formula; symmetry; system; method; remark; result; measured
NbHfSi; No. 156; -; DFT-PBEsol; -; volume per atom 18.5 Å^3/atom; -
W2Nb; No. 139; -; DFT-r2SCAN; without LO-TO splitting; highest-frequency Γ mode without LO–TO splitting 252 cm⁻¹; -
gallium(III) antimonide; -; -; DFT-PBEsol; -; volume per atom 28.6 Å^3/atom; -
AlB2N3; I-4m2; -0.5% biaxial strain in the (100) plane; PBEsol+D3(BJ); -; me* 0.42 m₀; -
rock-salt titanium(IV) carbide; -; +3.38% shear, axes [110] and [001]; GFN1-xTB (tight binding); -; "energy difference ΔE with respect to the unstrained lattice 4.865 meV per atom; tangential stress 4.685 GPa"; -
ordered Mg2Si0.75Ge0.25; No. 221; -; DFT-PBE; doubtful: it includes the strain energy of another functional's geometry; alloy formation enthalpy from the Fm-3m parent compounds Mg2Si and Mg2Ge 0.16 meV per atom; -
ordered Ta0.5Nb0.5N; No. 187; using the TaNbC2 cell parameters; DFT-PBEsol; doubtful; density of states N(E) averaged over approximately EF ± 0.2 eV 0.091 states/eV per atom; -
K4HBr3; Pm-3m; -; PET-OMAD-S (machine-learned potential); -; E_form -1.40 eV per atom; -
hexagonal close-packed yttrium; -; under biaxial strain of +1% in the (0001) plane; DFT-PBEsol; -; volume per atom 31.8 Å^3/atom; unstrained Y (P63/mmc): volume 33.79 Å³/atom (diffraction)
rhombohedral barium metatitanate; -; under biaxial strain of +1.5% in the (0001) plane; DFT-r2SCAN; -; "a-axis lattice constant 5.763 Å; lattice parameter c 6.955 Å; mass density 5.807 g/cc; mean nearest-neighbour distance 2.062 Å; minimum first-shell distance around O 1.882 Å; longest O bond length in the first coordination shell 1.882 Å"; "unstrained BaTiO3 (P4mm): density 6.02 g/cm³ (300 K); unstrained BaTiO3 (R3m): a = 5.656, c = 6.953 Å (diffraction)"
niobium monophosphide; No. 109; P = 3 GPa; DFT-PBEsol; -; bulk modulus B0 216 GPa; NbP (I41md) at ambient pressure: bulk modulus 207 GPa (synchrotron XRD in a diamond anvil cell)
MgZnO2; Cm; -; PET-OMAD-S (machine-learned potential); -; volume per atom 11.9 Å^3/atom; -